Simulation summary

- Ag2 As1 Cu1 Te4 in No. 82, +1% (110) biaxial strain: r²SCAN+D3(BJ)-ATM+SOC calculated E_gap 0.00 eV
- Cd1 S4 Zn3 in No. 160, pressurized to 3 GPa: DD-r²SCANH calculated E_gap 3.35 eV; vs experiment: Cd0.25Zn0.75S (alloy, P63mc): band gap = 3.2 eV (film, optical absorption)
- Ta2CrRu in P4/mmm: BLYP calculated E_gap 0.00 eV
- Ba1 Sr1 Te2 in No. 123: DFT-r2SCAN calculated E_gap 2.06 eV
- SbP3O4F4 in P1: DD-PBE0+SOC calculated E_gap 5.65 eV
- As1 Cs1 Zn1 in No. 12: r²SCAN0 calculated E_gap 2.59 eV
- K4 Sb2 Zn1 in No. 166, +2% (10-10) biaxial strain: DFT-HSE06 calculated E_gap 1.36 eV
- Cd2Hg2ZnS5 in I-4m2, -1.5% biaxial strain in the (001) plane, other dimensions held: DFT-PBEsol calculated E_gap 0.48 eV
- Pd2Au8InSn in P-1: DFT-HSE06 calculated E_gap 0.00 eV
- B3 beryllium monosulfide: DFT-HSE06 calculated E_gap 4.09 eV; vs experiment: band gap = 5.5 eV
- tetragonal strontium acetylide, -1.5% (001) biaxial strain: SCAN0 calculated E_gap 3.80 eV
- Al4 P3 Sc1 Se3 in No. 25: GW (G0W0 from HSE06) calculated E_gap 1.81 eV
- Ba2 Cd1 O6 W1 in No. 87, pressurized to 4 GPa: DFT-HSE06 calculated E_gap 4.68 eV
- CsCuS in Cmcm, -1.2% uniaxial strain along [010]: r²SCAN+D3(BJ) calculated E_gap 1.81 eV
- LiScAlBiO6 in R3, -3% uniaxial strain along [1-100]: DFT-HSE06 calculated E_gap 2.81 eV
- As1 Ga3 In1 Sb3 in No. 156: HSE12 calculated E_gap 0.00 eV
- Hf1 Pt1 S4 in No. 164, lattice parameters set to HfZrS4 values: r²SCAN+rVV10 calculated E_gap 1.29 eV
- Ge5Si in I-4m2, -0.8% biaxial strain in the (001) plane: B3PW91 (remark: doubtful: the k-mesh, or the interpolation on it, may be too coarse) calculated E_gap 1.39 eV
- Cs1 Li2 P1 in No. 166: QSGW calculated E_gap 2.14 eV
- aluminum orthovanadate (AlVO4) in No. 216, +1% (001) biaxial strain: DD-RSH-CAM calculated E_gap 8.15 eV
- Ag2 Hf1 Zr1 in No. 99: DFT-HSE06 calculated E_gap 0.00 eV
- Bi1 V1 Zr1 in No. 139: DFT-r2SCAN calculated E_gap 0.00 eV
- Br1 F1 Sn1 in No. 12, pressurized to 6 GPa: mTASK (remark: doubtful: differences from other cells or methods may come from unequal k-meshes, smearings or other settings) calculated E_gap 3.16 eV
- KLu2FeSe6 in R-3: DFT-HSE06 calculated E_gap 0.00 eV